DFT results

formula & symmetry & system & experimental value & method & volume [Å³ per atom] \\
\hline
monoclinic BaBiO₃ & C2/m, no. 12 & uniaxial strain ∥ [010]: +0.5% & unstrained BaBiO3 (C2/m): volume 16.51 Å³/atom (diffraction) & DFT (r2SCAN) & 16.6 \\
SiGe & R-3m & - & - & PET-OMAD-S (machine-learned potential) & 21.2 \\
HgPd₂Sc & Fm3̄m, no. 225 & - & - & DFT (PBEsol) & 17.1 \\
1T-HfSe2 & P-3m1 & - & - & r2SCAN+rVV10 & 25.2 \\
C₃Ge₂Si₃Sn₂ & R3m, no. 160 & under biaxial strain of +2.4% in the (0001) plane & - & MACE-MPA-0 (machine-learned potential) & 17.7 \\
HfN₆Nb₂V₃ & P3m1, no. 156 & - & - & DFT (PBEsol) & 9.6 \\
anti-CdI2-type Ti2O & P-3m1 & at 4 GPa & - & LAK & 12.3 \\
Co₂NiSi₃Ti₃ & Amm2, no. 38 & uniaxial strain ∥ [100]: -3% & - & DFT (PBEsol) & 12.5 \\
GaInN₂ & Cm, no. 8 & uniaxial strain ∥ [001]: +3% & - & DFT (PBEsol) & 13.5 \\
CGeSeZn & I2₁2₁2₁, no. 24 & - & - & SevenNet-l3i5 (machine-learned potential) & 17.6 \\
MoO₄W & Cm, no. 8 & pressurized to 3 GPa & - & PET-OMat-S+D3(BJ) (machine-learned potential) & 11.2 \\
Mo2SeTe3 & P-6m2 & -0.5% biaxial strain in the (0001) plane & - & rev-vdW-DF2 & 23.9 \\